Formula; Symmetry; Case; observed; Method; Remark; Result
Sr2NiIn2O6; Cmce; -; -; DFT (r2SCAN); -; largest spin moment on one atom 1.440 μB
monoclinic ordered ZnSe0.4Te0.6; No. 8; -; -; DFT (r2SCAN); -; mean distance from the Zn site to its 4 nearest neighbours 2.572 Å
tetragonal Al5CuMoW; No. 123; -; -; DFT (PBE); -; lowest optical phonon at the zone centre (negative if imaginary) 87.71 cm⁻¹
trigonal MoWSTe3; No. 156; -; -; rev-vdW-DF2; -; volume 23.3 Å³/atom
NbW2Al6; C222; -; -; PET-MAD-S 1.6 (machine-learned potential); without LO-TO splitting; top optical phonon 374 cm-1
monoclinic Sn4CuAg11; No. 6; -; -; SevenNet-0 (machine-learned potential); -; "shear modulus (Hill average) 11.01 GPa; Young's modulus (Hill average) 31.48 GPa"
orthorhombic Sn8NiSb; No. 21; -; -; DFT (r2SCAN); -; calculated band gap 0.00 eV
rock-salt AlN; -; -; "a = 4.05 Å (rock-salt); AlN (P63mc): density 3.23 g/cm³ (298 K)"; DFT (PBEsol); -; "density 4.113 g/cm³; mean distance to the nearest neighbour 2.023 Å; lattice constant a 4.045 Å; shortest distance from Al to another atom 2.023 Å"
tetragonal Pd3Co3Sb2; No. 99; on the lattice of Co3Ni3Sb2; -; DFT (PBEsol); -; net moment 0.14 μB/atom
hexagonal ReVMo2S8; No. 187; -2% biaxial strain in the (0001) plane; -; PBE+D3(BJ); doubtful; largest spin moment on one atom 0.379 μB
Al7P3Sb4; R3m; -; -; DFT (PBEsol); -; volume 25.3 Å³/atom
alpha-SnO; No. 129; -; formation enthalpy -68.4 kcal/mol (single crystal, 298 K); DFT-LDA; doubtful: it includes the strain energy of another functional's geometry; energy of formation -1.58 eV/atom
orthorhombic Ni6MnV; No. 25; +4.5% shear strain between [010] and [100]; -; SevenNet-0 (machine-learned potential); -; "energy relative to the unstrained cell 4.254 meV/atom; shear stress 2.692 GPa"
tetragonal ZnSnO2; No. 99; -; -; PBE+D3(BJ); -; volume 16.8 Å³/atom
rhombohedral GaInSc2O6; No. 146; -; -; DFT (PBEsol); -; mean electron mass 0.38 m_e
trigonal Cd2PCl; No. 156; -; -; DFT (PBEsol); -; energy of formation -0.33 eV/atom
tetragonal BeLiAs; No. 129; -; -; SevenNet-l3i5 (machine-learned potential); -; energy of formation -0.50 eV/atom
PdCoNi6; P4/mmm; -; -; PW91; doubtful: it includes the strain energy of another functional's geometry; energy of formation 0.03 eV/atom
trigonal Ni2Pd; No. 164; +2% uniaxial strain along [0001]; -; MEAM (force field); -; volume 12.6 Å³/atom
SiO2; Ama2; -1% biaxial strain in the (100) plane; SiO2 (amorphous): electron mass 0.5 m_e (film, tunnelling effective mass, thermally grown thin oxide, Fowler-Nordheim tunnelling); GLLB-SC; -; mean electron mass 0.59 m_e
orthorhombic TlCsP2S6; No. 44; -1.2% biaxial strain in the (100) plane; -; GLLB-SC; -; calculated smallest direct gap 3.294 eV
B4 ZnO; -; -3% biaxial strain in the (0001) plane; unstrained ZnO (wurtzite, P63mc): band gap 3.2 eV; WC; -; calculated smallest direct gap 0.839 eV
orthorhombic TlRbTe; No. 62; -; -; DFT (PBEsol); -; "density 5.667 g/cm³; mean distance to the nearest neighbour 3.307 Å; lattice constant a 8.117 Å; lattice constant b 5.104 Å; lattice constant c 11.81 Å; mean distance from the Rb site to its 4 nearest neighbours 3.614 Å"
trigonal ordered Si0.5Ge0.5; No. 156; at 1 GPa; -; DFT (PBEsol); -; volume 21.2 Å³/atom
tetragonal TaInYKO6; No. 99; -; -; LAK; -; calculated band gap 2.81 eV
RbLiCuBr4; I-4m2; -; -; DFT (r2SCAN); doubtful: it includes the strain energy of another functional's geometry; energy of formation -1.17 eV/atom
tetragonal VTiHfN3; No. 107; -; -; MACE-MPA-0 (machine-learned potential); -; "shear modulus (Hill average) 122.5 GPa; Young's modulus (Hill average) 316.6 GPa; elastic constant C11 454.0 GPa; elastic constant C12 198.3 GPa; elastic constant C13 152.4 GPa; elastic constant C33 389.1 GPa"
tetragonal NiS; No. 131; -; NiS (R3m): volume 14.02 Å³/atom (diffraction); PET-OMat-S (machine-learned potential); -; volume 15.8 Å³/atom
MgHgZnTe3; P3m1; -4.5% biaxial strain in the (0001) plane; -; DFT (PBE); -; strain normal to the (0001) plane 3.277 %
orthorhombic ordered Sn0.75Ge0.25O2; No. 47; +1.5% shear strain between [001] and [010]; -; DFT (PBE); -; "mean distance to the nearest neighbour 2.023 Å; shortest distance from Sn to its first shell of neighbours 2.046 Å; longest distance from Sn to its first shell of neighbours 2.151 Å"
Bi4Sb2S9; -; ultrathin sheet; -; DFT (PBEsol); -; calculated band gap 0.63 eV
cubic SnHfSr2O6; No. 225; at 4.5 GPa; -; DFT (PBE); -; calculated smallest direct gap 4.105 eV